- (11-20)-oriented ordered Hf0.5Zr0.5Se2 surface [R-3m], 9.9 Å thin film: r2SCAN ⟨dNN⟩ 2.619 angstrom, film thickness measured between the outermost atomic centers 9.278 angstrom, closest atom–atom distance 2.609 angstrom
- Si3GeAs4O2 [P1]: PBE (remark: doubtful: it includes the strain energy of another functional's geometry) ΔE_mix vs. Cmc21 Si2As2O and Cmc21 Ge2As2O -3.126 meV per atom
- C14 Al2Zr, neutral Al vacancy defect (Vac_Al) (site 2 of 2), Al-rich environment, 36 atoms per supercell: PET-OMat-S (machine-learned potential) E_form 1.77 eV
- Al6As5P [P31m]: GFN1-xTB (tight binding) bulk modulus K 68 GPa
- CNb, (001)-oriented film, thickness ≈ 11 Å, Ti substituted for the outermost Nb: r2SCAN vacuum work function 3.96 eV
- Ga5As4Sb [Imm2]: r2SCAN computed band-gap energy 0.53 eV
- CdCl2 [R-3m]: PBEsol+D3(BJ) (remark: doubtful: it includes the strain energy of another functional's geometry) formation energy -1.18 eV per atom; vs lab value: formation enthalpy = -1.353 eV/atom (C19, 298.15 K)
- (0001)-oriented α-Co surface [P6_3/mmc], 17.8 Å thin film: rSCAN vacuum work function 5.10 eV; vs lab value: work function = 5.1 eV (hcp, (0001) face, 300 K, photoemission)
- δ′-NTi2, neutral H at an interstitial site (H_i), 30-atom simulation cell: PBEsol density of states within about 0.4 eV of the Fermi energy 0.497 states/eV per atom
- Ca2Au2Pb [P4/mbm], (100) surface, 11.9 Å film: PBEsol+D3(BJ) vacuum work function 2.95 eV
- (100)-oriented Ge3Si2Sn surface [Pmn2_1], 4.0 Å layer with hydrogen surface passivation: PET-OMAD-S (machine-learned potential) surface energy referenced to the bulk and molecular H2 0.253 J/m^2
- AsBaCeNaO6 [F-43m], neutral Ce antisite on the Ba site (Ce_Ba), 40-atom simulation cell: PBEsol (remark: doubtful) M_tot per cell 2 μB